Q: What does r²SCAN+D3(BJ) give for a two-dimensional crystal of Mo3S4SeTe (Cm) (1L)?
A: The cleavage energy is 0.4 J/m².

Q: What does PET-MAD-S 1.6 (machine-learned potential) give for TaLaSr2As4 (C2/m)?
A: The formation energy is -1.2 eV per atom.

Q: What does PET-OMat-S (machine-learned potential) give for the (100) surface of GeSi5 (I-4m2) (5.8 Å film, hydrogen-capped)?
A: The surface energy relative to the bulk and H2 molecules is 0.103 J/m².

Q: What does SevenNet-l3i5 (machine-learned potential) give for the (110) ordered Ge0.5Si0.5O2 surface (C222_1) (d_slab = 14.9 Å)?
A: The surface energy is 0.9 J/m².

Q: What does PBE give for the (110) In surface (Im-3m) (d_slab = 5.4 Å)?
A: The surface energy is 0.3 J/m².
When In (I4/mmm) is measured, the mean surface energy is 0.6 J/m².

Task: estimate the PBEsol result for the Mg_Ni^0 defect (site 2 of 2) in Ni4MgO5 (R-3m) (simulation box of 40 atoms) (remark: doubtful).
Answer: density of states within about 0.4 eV of the Fermi level 0.583 states/eV per atom and net spin moment of the cell 19.77 μB

Q: What does PBEsol give for the (010) monoclinic KO3Cl surface (P2_1/m) (d_slab = 16.8 Å)?
A: The electron affinity is 1.6 eV.

Task: estimate the MACE-MPA-0 (machine-learned potential) result for the (100) surface of ScPO4 (I-4) (11.4 Å film).
Answer: surface energy 0.9 J/m²

Q: What does PBEsol give for the (0001) surface of α-quartz GeO2 (P3221) (5.7 Å film)?
A: The electron affinity is 6.2 eV.

Task: estimate the r2SCAN result for the (010) NiPdGe2 surface (Pmc2_1) (d_slab = 18.0 Å).
Answer: mean distance to the nearest neighbour 2.397 Å, distance between the film's outermost nuclei 16.86 Å and shortest distance between two atoms 2.345 Å

Q: What does PBE give for a neutral Nb vacancy in NbMoAlC (P-6m2) (32-atom cell)?
A: The density of states within about 0.4 eV of the Fermi level is 0.491 states/eV per atom.

Task: estimate the HSE06@PBE result for a thin film exposing the (11-20) face of AlYO3 (thickness t ≈ 11 Å (ordered-cell indices), Se substitution at the outermost O sites).
Answer: ionization potential 7.6 eV

Q: What does LDA give for the (11-20) AlGaNP surface (P3m1) (d_slab = 5.3 Å)?
A: The electron affinity is 4.7 eV.

Q: What does PBE give for a thin film exposing the (111) face of CaCl2 (roughly 8 Å in thickness, outermost Cl sites occupied by Br)?
A: The ionization potential is 7.8 eV.

Q: What does rigid-ion Morse (force field) give for ZnAl2O4 spinel (Fd-3m)?
A: The volume is 9 Å³ per atom.
As measured, it has a volume of 9.44 Å³/atom (diffraction).

Q: What does PBEsol give for a thin film exposing the (001) face of Al (roughly 10 Å in thickness, outermost Al sites occupied by Ni)?
A: The work function is 4.6 eV.

Q: What does PBEsol give for the Ga_i^0 defect in Ga3AsSb2 (P3m1) (simulation box of 24 atoms)?
A: The largest shift of a host atom is 0.141 Å.

Task: estimate the LDA result for the (110) SnTiS4 surface (Imma) (d_slab = 5.1 Å).
Answer: electron affinity 5.4 eV

Q: What does LDA give for the (001) Ti2ZrN3 surface (Immm) (d_slab = 4.6 Å)?
A: The density of states within about 0.2 eV of the Fermi level is 0.552 states/eV per atom.

Task: estimate the PW91 result for the (11-20) WC-type ZrS surface (d_slab = 3.5 Å).
Answer: calculated band gap 0.0 eV
Experimentally, bulk ZrS (NaCl type, Fm-3m) has a band gap of 0 eV (a metal, no gap).

Task: estimate the MACE-MPA-0 (machine-learned potential) result for Si (C2/m).
Answer: volume 21 Å³ per atom
In the lab, Si (Fd-3m) shows a volume of 20.02 Å³/atom (300 K, diffraction).

Task: estimate the PBE result for the P_N defect (next to 3 Mo and 3 Nb) in Mo3NbC2N2 (P3m1) (+1.2% (0001) epitaxial strain, dopant fraction 1/8).
Answer: density of states within about 0.4 eV of the Fermi level 0.301 states/eV per atom

Task: estimate the PBEsol result for ordered KMgSb0.5As0.5 (Imma) (remark: doubtful).
Answer: hole mass (harmonic mean over directions) 0.572 m_e

Q: What does r2SCAN give for the Se_As defect in icosahedral boron arsenide (B6As) (1/4 substitution) (remark: doubtful)?
A: The net spin moment of the cell is 0.970 μB.

Q: What does PBEsol give for the V_C^0 defect (site 2 of 3) in W3Ti3C5 (Cm) (33-atom supercell, elemental reference states)?
A: The formation energy is 1.1 eV.

Task: estimate the PET-OMat-S (machine-learned potential) result for the I_S defect in WNbS2Se2 (P-6m2) (1/8 substitution) (remark: doubtful: it includes the strain energy of another functional's geometry).
Answer: substitution energy 1.7 eV

Task: estimate the PBE result for a thin film exposing the (10-10) face of Ru (roughly 12 Å in thickness, outermost Ru sites occupied by Co).
Answer: net magnetic moment 0.3 μB per atom

Task: estimate the PBE result for the (101) defect stannite In2ZnSe4 surface (I-42m) (d_slab = 15.7 Å).
Answer: electron affinity 4.9 eV

Q: What does PBE+D3(BJ) give for Sn substituting for In in InGa3Se3S (P3m1) (1 in 4)?
A: The lattice constant a is 3.787 Å, the lattice constant c is 15.97 Å, the mean distance from the doped site to its 4 nearest neighbours is 2.645 Å and the change in volume per atom is -0.420 %.

Task: estimate the PBE result for a two-dimensional crystal of ReSTe (R3m) (2-layer).
Answer: density of states within about 0.2 eV of the Fermi level 0.839 states/eV per atom

Task: estimate the PBE result for the (001) ordered Zr0.5Ti0.5O2 surface (C2/m) (d_slab = 14.5 Å).
Answer: ionization potential 6.9 eV

Q: What does PBEsol give for a neutral O vacancy (site 4 of 4) in a sheet of W4S3O5 (36-atom cell) (remark: doubtful)?
A: The ionization potential is 5.2 eV.